DFT results

PBEsol predicts that a sheet of TiVO4 (-1.5% uniaxial strain in its plane, at right angles to a shortest lattice vector) has a total magnetic moment per atom of 0.2 μ_B/atom. PBEsol predicts that C14 Laves phase TiFe2 (uniaxial [11-20] strain of +2%) has a total magnetic moment per atom of 0.4 μ_B/atom. r²SCAN gives Fe3PdNi2 intermetallic in C2/m, No. 12 (+2% (001) biaxial strain) a total magnetic moment per atom of 1.7 μ_B/atom. LAK gives VPtS4 in P2/m a total magnetic moment per atom of 0.2 μ_B/atom. PBE+U gives sodium strontium vanadium oxide (Na3Sr2VO6) in Fddd, No. 70 a total magnetic moment per atom of 0.0 μ_B/atom. LDA predicts that MnFePtNi9 intermetallic in Amm2, No. 38 has a total magnetic moment per atom of 0.9 μ_B/atom. PBE+U predicts that scandium bismuth iron oxide (ScBi2FeO6) in R3, No. 146 (-2% (0001) biaxial strain) has a total magnetic moment per atom of 0.5 μ_B/atom. PBE predicts that Mn2Rh2SbAs3 in Pm, No. 6 has a total magnetic moment per atom of 0.0 μ_B/atom. LDA gives WVS3Se in P3m1, No. 156 (uniaxial [11-20] strain of +2%) a total magnetic moment per atom of 0.1 μ_B/atom. revTPSS predicts that niobium chromium nitride (NbCrN2) in P4/mmm, No. 123 (fixed NbVN2 cell) has a total magnetic moment per atom of 0.6 μ_B/atom. LDA gives CdNiF4 in P4/mmm (remark: not the ground state) a total magnetic moment per atom of 0.0 μ_B/atom. PBE+U gives rubidium iron fluoride (RbFe3F10) in I-42m, No. 121 a total magnetic moment per atom of 0.0 μ_B/atom. revPBE gives half-Heusler IrMnSb (uniaxial [001] strain of +1.2%) a total magnetic moment per atom of 1.0 μ_B/atom. In the lab, unstrained IrMnSb (C1_b half-Heusler, F-43m) shows a saturation moment per atom of 1.27 μB. HSE06 predicts that CoNi5O6 in P-3m1 has a total magnetic moment per atom of 0.1 μ_B/atom. PW91 predicts that NiPt intermetallic in R-3m, No. 166 has a total magnetic moment per atom of 0.5 μ_B/atom. Experimentally, Ni0.5Pt0.5 (alloy, Fm-3m) has a saturation moment per atom of 0.22 μB (average moment per atom). PBE gives gamma′-Fe4C (FM state) a total magnetic moment per atom of 1.6 μ_B/atom.